Simulation summary

RbSbF6 in R-3, -2.4% equibiaxial strain in (10-10)
functional: GW (G0W0 from PBEsol)
theoretical band-gap energy: 9.48 eV

IrRh2Al in P4/mmm, on the lattice of IrCo2Al
functional: DFT-LDA
density of states N(E) averaged over approximately E_F ± 0.2 eV: 0.982 states/eV per atom
Fermi velocity averaged over the Fermi surface: 3.715 10⁵ m/s

NiO in Fm-3m
functional: GGA-PBE
remark: doubtful
a: 4.161 Å
density ρ: 6.887 g/cm^3
⟨d_NN⟩: 2.080 Å
experiment: a = 4.181 Å (rock salt), density = 6.69 g/cm³ (293 K)

W3MoS8 in P-6m2
functional: rVV10
elastic constant C33: 57.19 GPa
elastic constant C44: 14.21 GPa

TaNbP2 in Cm
functional: GGA-PBEsol
E_form: -1.07 eV atom⁻¹

MgZnHf2O6 in R3, -1.6% equibiaxial strain in (0001)
functional: r²SCAN
mean in-plane normal stress in the tension-positive convention: -6.666 GPa

HfTa3Si4 in Pmmn
functional: optB88-vdW
theoretical band-gap energy: 0.00 eV

HgMg3S4 in P3m1
functional: SevenNet-0 (machine-learned potential)
frequency of the lowest Γ-point optical mode (negative values denote imaginary frequencies): 38.21 cm-1

BaSrTi2O6 in P4/mmm, +2.4% axial strain along [100] at fixed cross-section
functional: rigid-ion Morse (force field)
strain-induced change in total energy: 6.608 meV per atom
uniaxial stress (tension positive): 6.899 GPa

FePt2Ni in P4/mmm
functional: RPBE
atomic volume: 14.1 Å3/atom

hcp Au, +1.8% [1-100]/[0001] shear strain
functional: MACE-MPA-0 (machine-learned potential)
frequency of the lowest Γ-point optical mode (negative values denote imaginary frequencies): 38.18 cm-1

cubic CsPbF3 in Pm-3m, -2% biaxial strain in the (001) plane
functional: MACE-MPA-0 (machine-learned potential)
atomic volume: 22.9 Å3/atom
experiment: unstrained CsPbF3 (Pm-3m): volume = 21.77 Å³/atom (diffraction)

IrCoSi4 in P4/mmm
functional: GGA-PBE
density ρ: 7.107 g/cm^3
⟨d_NN⟩: 2.352 Å
a: 3.839 Å
c-axis length: 5.762 Å
avg. NN distance at the Ir site (8 neighbors): 2.478 Å

Pb2HfSnO6 in P4/mmm, at 2.5 GPa
functional: HSE06@PBE
theoretical direct gap E_g,dir: 3.612 eV

LaYO3 in P3m1, -0.75% uniaxial deformation along [1-100]
functional: GGA-PBE
atomic volume: 15.3 Å3/atom

TlFeO2F2 in P-1
functional: PBE+U
atomic volume: 12.9 Å3/atom

Rh2Au2CS in P4mm
functional: rev-vdW-DF2
density ρ: 11.21 g/cm^3
⟨d_NN⟩: 2.186 Å
a: 3.617 Å
c-axis length: 7.291 Å
d_avg (S site to first-shell neighbours): 2.205 Å

LaLuO3 in P3m1, -0.75% equibiaxial strain in (0001)
functional: GGA-PBEsol
a: 3.701 Å
c-axis length: 5.905 Å
density ρ: 8.578 g/cm^3
⟨d_NN⟩: 2.253 Å
shortest Lu–X distance (X in the first shell): 2.127 Å
longest Lu bond length in the first coordination shell: 2.169 Å

NbW2CN2 in P-6m2, +2.4% uniaxial deformation along [0001]
functional: TPSS
density of states N(E) averaged over approximately E_F ± 0.2 eV: 0.306 states/eV per atom

IrPtSi2 in Pmn2_1, using the IrNiSi2 cell parameters
functional: GGA-PBE
density of states N(E) averaged over approximately E_F ± 0.2 eV: 0.123 states/eV per atom

MgSn3O4 in Amm2
functional: GGA-PBEsol
remark: doubtful: the cells may differ in a second way, such as a distortion that only some of them made, so their differences needn't come from the stated change
theoretical direct gap E_g,dir: 0.536 eV

Cr2AgTe4 in Fd-3m, -1% equibiaxial strain in (001)
functional: GGA-PBEsol
density of states N(E) averaged over approximately E_F ± 0.4 eV: 0.324 states/eV per atom
spin polarization ratio near the Fermi energy: 38.21 %
maximum atom-resolved spin moment: 2.888 Bohr magnetons
strain-induced change in total energy: 1.066 meV per atom
mean in-plane normal stress in the tension-positive convention: -0.646 GPa

Ti4CAs in I-4m2
functional: SevenNet-l3i5 (machine-learned potential)
E_form: -0.39 eV atom⁻¹

MgCuPBr in P4/mmm
functional: GGA-PBE
remark: doubtful: the cell is unstable against strain in DFT
elastic constant C11: 37.36 GPa
elastic constant C12: 103.4 GPa
elastic constant C13: 33.45 GPa
elastic constant C33: 139.0 GPa
elastic constant C44: 26.12 GPa